Computed values

compound	symmetry	case	measured	method	remark	result
ilmenite-type SnMnO3	R-3	at 7.5 GPa	-	r²SCAN+rVV10	-	largest local magnetic moment (spin contribution) 4.491 μB
Mn3SSe2	C2/m, No. 12	+4.5% (010) biaxial strain, out-of-plane dimension fixed	-	LAK	-	largest local magnetic moment (spin contribution) 4.373 μB
Cr3Na2NiO8	R-3m, No. 166	-	-	PBE+U	-	largest local magnetic moment (spin contribution) 2.310 μB
Cr4Pb2O9F2	C2/m	-	-	PBE+U	-	largest local magnetic moment (spin contribution) 2.460 μB
F6MnPt	R-3, No. 148	-	-	r²SCAN+rVV10	not the ground state	largest local magnetic moment (spin contribution) 4.014 μB
CoMnNa2O4	I-4m2, No. 119	-	-	PW91	-	largest local magnetic moment (spin contribution) 3.535 μB
C2FeN2S2	P-1, No. 2	+0.8% (001) biaxial strain	unstrained C2FeN2S2 (C2/m): ordered moment = 4.95 μB (for Fe, 10 K, neutron powder diffraction)	rVV10	-	largest local magnetic moment (spin contribution) 1.592 μB; ΔE vs. the undeformed cell 0.687 meV per atom; ⟨σ∥⟩ (tension positive) 0.903 GPa
CsI3Mn	P63/mmc, No. 194	-2.4% (0001) biaxial strain	unstrained CsI3Mn (P63/mmc): ordered moment = 3.7 μB (powder, for Mn, neutron diffraction)	PBE	-	largest local magnetic moment (spin contribution) 4.217 μB; ΔE vs. the undeformed cell 4.228 meV per atom; ⟨σ∥⟩ (tension positive) -0.662 GPa